Stillinger-Weber (force field) run on Cd4SSeTe2 (Pm, No. 6), under 2 GPa finished: volume = 28.8 Å^3/atom
PBE run on TaSiC2 (P3m1) finished: volume = 12.5 Å^3/atom
LDA run on PbGe3Se4 (Pm, No. 6), +1.5% (001) biaxial strain finished: volume = 23.6 Å^3/atom
LDA run on Pb2TiSnO6 (P4/mmm, No. 123) finished: volume = 12.5 Å^3/atom
PBEsol+D3(BJ) run on alpha-CsSnI3 finished: volume = 44.3 Å^3/atom [observed: CsSnI3 (Pnma): volume = 43.59 Å³/atom (300 K, diffraction)]
PET-OMat-S (machine-learned potential) run on alpha-Zr (P63/mmc) finished: volume = 23.4 Å^3/atom [observed: volume = 23.28 Å³/atom (diffraction)]
MACE-MPA-0 (machine-learned potential) run on ScGa2Al3N6 (P3m1, No. 156) finished: volume = 11.7 Å^3/atom
r2SCAN+rVV10 run on Ba2TiSnO6 (P4/mmm) finished: volume = 13.4 Å^3/atom
EAM (force field) run on FeCo3 (Pmmm) finished: volume = 11.2 Å^3/atom
r²SCAN run on TiTaC2 (Pmmn, No. 59), uniaxial [100] strain of +2.4% finished: volume = 10.8 Å^3/atom
LAK run on SrZrO3 (P4mm, No. 99) finished: volume = 14.6 Å^3/atom [observed: SrZrO3 (Pnma): volume = 13.79 Å³/atom (diffraction)]
PBE+D3(BJ) run on Sc2O3 (Fdd2) finished: volume = 11.1 Å^3/atom [observed: Sc2O3 (Ia-3): volume = 11.89 Å³/atom (296 K, diffraction)]
LDA run on Pt3PdGeSi3 (Pm, No. 6), uniaxial [100] strain of -1% finished: volume = 14.8 Å^3/atom
PET-OMat-S (machine-learned potential) run on RuPdGe2 (Pmn2_1, No. 31), +0.75% (100) biaxial strain finished: volume = 15.8 Å^3/atom
MACE-MPA-0 (machine-learned potential) run on ordered GaP0.2As0.8 (I-4, No. 82) finished: volume = 23.0 Å^3/atom
PET-OMat-S (machine-learned potential) run on NdCoB2 (Pmn2_1, No. 31) finished: volume = 13.0 Å^3/atom
PBE run on Zn2SnSe2Te (P3m1, No. 156), under 1.5 GPa (remark: doubtful) finished: volume = 26.4 Å^3/atom
EAM (force field) run on CoPt3Ni2 (P2/m, No. 10) finished: volume = 12.7 Å^3/atom
PBE run on Sn3CGe2 (P3m1) finished: volume = 25.3 Å^3/atom
LDA run on cubic Rb2SnBr6, under 4 GPa finished: volume = 27.3 Å^3/atom
r²SCAN run on WS3 (Pm-3m, No. 221) finished: volume = 25.3 Å^3/atom
PET-OMat-S (machine-learned potential) run on ZrSi2Ge3 (P3m1, No. 156) finished: volume = 24.1 Å^3/atom
PBEsol run on YAl3O6 (R3, No. 146) finished: volume = 9.6 Å^3/atom
MACE-MPA-0 (machine-learned potential) run on ordered Ga0.5Al1.5O3 (Cm, No. 8) finished: volume = 9.9 Å^3/atom
PBEsol run on Ga3PAs2 (Cm, No. 8), ordered Cm structure finished: volume = 21.8 Å^3/atom
LDA run on ordered Si0.5Ge0.25Sn0.25 (P3m1, No. 156), uniaxial [11-20] strain of -3% finished: volume = 23.1 Å^3/atom
GFN1-xTB (tight binding) run on ordered Sn0.25Ge0.75 (P6_3mc, No. 186), -1% (0001) biaxial strain finished: volume = 25.9 Å^3/atom
PBEsol run on Pt4Ni4Pd3Si5 (Pm, No. 6) finished: volume = 13.5 Å^3/atom
RPBE run on Mg3Y2As4 (P-43m), +1.5% biaxial strain in the (001) plane finished: volume = 30.7 Å^3/atom
PBEsol run on CdBe4S3Se2 (R3m, No. 160) finished: volume = 17.2 Å^3/atom
PET-MAD-S 1.6 (machine-learned potential) run on monoclinic ZrO2 finished: volume = 11.8 Å^3/atom [observed: volume = 11.72 Å³/atom (diffraction)]
PET-OMat-S (machine-learned potential) run on CaZrAl8 (C2/m) finished: volume = 19.3 Å^3/atom